Simulation summary

Q: What does r2SCAN+D3(BJ) give for InGaSTe (space group P-3m1, #164)?
A: The lowest zone-center optical phonon frequency (negative if imaginary) is 19.66 cm-1.

Task: estimate the DFT-PBEsol result for R-Nb2O5 (space group C2/m) (+2% uniaxial strain along [010]).
Answer: volume 14.0 Å3/atom
In the lab, unstrained Nb2O5 (C2/m) shows a volume of 14.64 Å³/atom (diffraction).

Task: estimate the PET-OMat-S (machine-learned potential) result for SrCdZn2Si2 (space group P-3m1, #164).
Answer: polycrystalline shear modulus in the Voigt-Reuss-Hill approximation 14.14 GPa, E_VRH 39.05 GPa, C11 122.5 GPa, C12 48.75 GPa, C13 28.54 GPa and C33 65.12 GPa

Task: estimate the vdW-DF3-opt1 result for Nb2TaMo3 (space group Cmm2, #35).
Answer: density of states N(E) averaged over approximately E_F ± 0.2 eV 0.706 states/eV per atom

Task: estimate the DFT-PBEsol result for NiCuTe (space group F-43m, #216) (-1% isotropic strain within the (001) plane).
Answer: density of states N(E) averaged over approximately E_F ± 0.2 eV 0.500 states/eV per atom, mean Fermi velocity ⟨v_F⟩ 6.081 10⁵ m/s, strain-induced change in total energy 1.122 meV per atom and ⟨σ_∥⟩ (tension positive) -0.963 GPa

Q: What does vdW-DF-cx give for 1T-vanadium(IV) selenide?
A: The net spin moment is 0.24 μ_B/atom.

Q: What does DFT-PBEsol give for SrCa2Ga3 (space group P4/mmm)?
A: The enthalpy of formation is -0.42 eV per atom.

Q: What does HSE12 give for Zn2RuGa3 (space group R-3m, #166)?
A: The theoretical VBM–CBM gap is 0.00 eV.

Task: estimate the DFT-PBEsol result for Hg2Zn4Se3Te3 (space group P3m1, #156).
Answer: lowest zone-center optical phonon frequency (negative if imaginary) 18.19 cm-1

Q: What does PBEsol+SOC give for ScNi2Al (space group P63/mmc)?
A: The density of states N(E) averaged over approximately E_F ± 0.2 eV is 0.777 states/eV per atom.

Task: estimate the DFT-PBEsol result for CoCu2In2 (space group P3m1, #156).
Answer: calculated density 8.697 g/cm3, mean NN distance 2.514 angstrom, a 4.137 angstrom, length of lattice vector c 5.353 angstrom and Cu-site bond distance averaged over the first neighbor shell 2.652 angstrom

Task: estimate the DFT-r2SCAN result for NaCu3O2 (space group P2) (remark: without LO-TO splitting).
Answer: ω_max(Γ) 673 cm-1

Task: estimate the GAM result for Ag2MgZnAs2 (space group P-4m2, #115).
Answer: density of states N(E) averaged over approximately E_F ± 0.2 eV 0.102 states/eV per atom

Task: estimate the optB88-vdW result for L10 titanium monoaluminide (under uniaxial strain of -1% in the [001] direction).
Answer: lowest zone-center optical phonon frequency (negative if imaginary) 261.6 cm-1

Task: estimate the AM05 result for NbCo2Al3 (space group P4/mmm, #123).
Answer: theoretical VBM–CBM gap 0.00 eV

Task: estimate the DFT-PBEsol result for TiSiCSn (space group R3m, #160).
Answer: volume 17.3 Å3/atom

Q: What does r2SCAN+rVV10 give for Ca2Ni3As (space group R-3m)?
A: The enthalpy of formation is -0.39 eV per atom.

Q: What does DFT-r2SCAN give for LaInS2 (space group P63/mmc, #194) (remark: without LO-TO splitting)?
A: The ω_max(Γ) is 264 cm-1.

Task: estimate the PET-OMAD-S+D3(BJ) (machine-learned potential) result for GaBP2 (space group P3m1, #156) (remark: without LO-TO splitting).
Answer: ω_max(Γ) 733 cm-1

Q: What does DFT-r2SCAN give for PbSi4C5 (space group I-4, #82)?
A: The enthalpy of formation is 0.04 eV per atom.

Task: estimate the DFT (LDA) result for Sr2NiCuAs2 (space group P-6m2).
Answer: volume 20.5 Å3/atom

Q: What does MACE-MPA-0 (machine-learned potential) give for Pb2Sn2SeTe3 (space group R3m, #160) (-0.5% isotropic strain within the (0001) plane)?
A: The volume is 32.7 Å3/atom.

Q: What does DFT-r2SCAN give for In3GaAlSb5 (space group R3m, #160)?
A: The volume is 32.7 Å3/atom.

Q: What does HISS give for InGa2AlP3Sb (space group Cm)?
A: The volume is 23.3 Å3/atom.

Task: estimate the HISS result for BeHgGeSe4 (space group I-4, #82).
Answer: compression modulus 47 GPa

Q: What does DFT-PBEsol give for TaNbVSi6 (space group P2)?
A: The lowest zone-center optical phonon frequency (negative if imaginary) is 131.2 cm-1, the EPC constant λ is 0.355 and the mean free path of electrons at 300 K is 6.242 nm.

Task: estimate the PBEsol+D3(BJ) result for SrAuSb (space group P-6m2, #187) (under uniaxial strain of -0.8% in the [11-20] direction).
Answer: density of states N(E) averaged over approximately E_F ± 0.2 eV 0.206 states/eV per atom

Q: What does HISS give for Cd2PbS2Te (space group Imm2, #44)?
A: The volume is 30.0 Å3/atom.

Task: estimate the DFT-r2SCAN result for GeS2 (space group P21).
Answer: volume 25.3 Å3/atom
Measurements on GeS2 (I-42d) find a volume of 22.88 Å³/atom (diffraction).

Task: estimate the DFT-PBEsol result for Sr5MgS6 (space group C2/m, #12) (under uniaxial strain of +2.4% in the [010] direction).
Answer: theoretical VBM–CBM gap 2.32 eV

Task: estimate the DFT (LDA) result for SrBe2N2 (space group I4/mcm, #140).
Answer: volume 11.4 Å3/atom
Measurements on it find a volume of 11.93 Å³/atom (diffraction).

Q: What does DFT-HSE06 give for Cu2Al3 (space group P-3m1, #164) ([11-20] axis strained by +2%, remaining dimensions unchanged)?
A: The density of states N(E) averaged over approximately E_F ± 0.2 eV is 0.224 states/eV per atom, the strain-induced change in total energy is 3.527 meV per atom and the uniaxial tensile stress (negative in compression) is 3.466 GPa.